HSE06 gives Li2ZnSnSe4 (space group Pc) a theoretical energy gap of 2.60 eV. Experiment gives it a band gap of 2.0 eV (powder, diffuse reflectance).
PET-MAD, anharmonic (SCPH) (on a structure that the potential relaxed and DFT didn't) predicts that TlAcF6 (space group R-3) (temperature: 300) has a static frequency of the softest supercell mode at 300 K from SCPH with an MLIP of 20 cm-1, a static frequency of the softest cell-doubling mode at 300 K (SCPH, machine-learned potential) of 30 cm-1, a static frequency of the lowest Γ-point optical phonon, if polar, at 300 K from SCPH with a machine-learned potential of 87 cm-1, a SCPH anharmonicity score at 300 K computed with a machine-learned interatomic potential of 0.31, a vibrational free energy at 300 K from SCPH with a machine-learned potential of -2.7 meV/atom and a minimum T with no imaginary phonon modes (SCPH + MLIP) of 0.0 K.
r2SCAN+D4 gives germanium monosulfide (GeS) (space group Imm2, no. 44) an average volume per atom of 26.3 Å^3/atom. In the lab, GeS (Pnma) shows a volume of 20.54 Å³/atom (diffraction).
PBEsol gives CaPdP (space group P-6m2) (wavelength: 800, thickness: 10) a CIELAB b* of -1, a chroma in the L*a*b* color space of 2, a flat-surface solar absorptance of 47 %, a visible light transmission (VLT) at 10 nm film thickness of 49 %, a spectral bandwidth of optical hyperbolicity of 0.43 eV and a variation of reflectance R with polarisation at 800 nm of 36 points.
r2SCAN predicts that Tl₂HgS₂ (space group Pbca, no. 61) has an average volume per atom of 31.4 Å^3/atom.
r2SCAN+rVV10 gives Pb₃Te₂Br₂ (space group C2/m, no. 12) an E_f of -0.68 eV atom⁻¹.
r2SCAN gives La2NiAuSn2 (space group P3m1) (element: Ni) an avg. screening shift (Ni 2p3/2) of -0.25 eV.
r2SCAN predicts that Ac₂HfO₅ (space group Pnma, no. 62) has an E_f of -3.69 eV atom⁻¹.
r2SCAN predicts that Nb₂BeBP (space group Pmm2, no. 25) has a crystal density of 6.30 g/cm^3, an energy above the convex hull of competing phases of 150 meV/atom, an E_coh of 5.97 eV atom⁻¹ and a total DOS at the Fermi energy of 0.17 per eV per atom.
r2SCAN+rVV10 gives Cs2KBiCl6 (space group Fm-3m) an E_f of -1.94 eV atom⁻¹.
r2SCAN+rVV10 predicts that Cu₂Au₇HgAlO₂ (space group P3m1, no. 156) has an E_f of -0.67 eV atom⁻¹.
PBEsol, of the electrons alone, at long wavelengths gives RbCdScTe₃ (space group Cmcm, no. 63) a n of 2.912 and a refractive index anisotropy (Δn) of 0.761.
r2SCAN gives CsTa(PO4)2 (space group P21/m) a crystal density of 4.06 g/cm^3, an energy above the convex hull of competing phases of 19 meV/atom and an E_coh of 5.85 eV atom⁻¹.
r2SCAN predicts that CoSbTe (space group Pmn2₁, no. 31) has an average C_abs/V of a small sphere in water (λ = 700–1350 nm) of 1.7 μm² per μm³ and an average C_abs/V of a small sphere in water (λ = 400–700 nm) of 7.8 μm² per μm³.
r2SCAN gives LaMnO3 (space group Imma) a net spin moment of 0.80 μ_B/atom.
r2SCAN gives Dy₂Pd₄InBi (space group P4/mmm, no. 123) an E_f of -0.84 eV atom⁻¹.
r2SCAN predicts that manganese(II) sulfide (MnS) (space group P6₃/mmc, no. 194) has a largest local moment of 4.24 μB, a net magnetization of 0.00 T and an energy advantage of parallel spin alignment over the best alternative arrangement of -221 meV per magnetic atom. In experiments on MnS (α, Fm-3m), the ordered moment is 5 μB (for Mn, 4.2 K).
r2SCAN, for the best-conducting or the mean polarisation predicts that Th₂Zn₁₇ (space group R-3m, no. 166) (remark: above a zero of ε1 at 0.74 eV that is too damped to count) has a lowest plasmon resonance energy (max-conductivity or avg. polarization) of 13.17 eV.
r2SCAN predicts that RbK₂AsO₄ (space group I-42m, no. 121) has a net spin moment of 0.00 μ_B/atom.
PBE0 predicts that K₂NbO₃(OH) (space group Cm, no. 8) has a theoretical minimum vertical gap between the valence and conduction bands of 5.19 eV and a crystal density of 3.56 g/cm^3.
r2SCAN+rVV10 predicts that Li₇AuN₂ (space group Cmmm, no. 65) has a crystal density of 3.60 g/cm^3, an energy above the convex hull of competing phases of 25 meV/atom and an E_coh of 2.92 eV atom⁻¹.
phonons alone in r2SCAN, at 300 K gives AcSi₃ (space group P6₃/mmc, no. 194) an electron λ_mfp (300 K, r2SCAN) of 5.8 nm.
HSE06 predicts that Pb(BF4)2 (space group P-4) has a theoretical minimum vertical gap between the valence and conduction bands of 7.18 eV.
r2SCAN predicts that BaPb(CO₃)₂ (space group Pmm2, no. 25) has an average volume per atom of 13.2 Å^3/atom.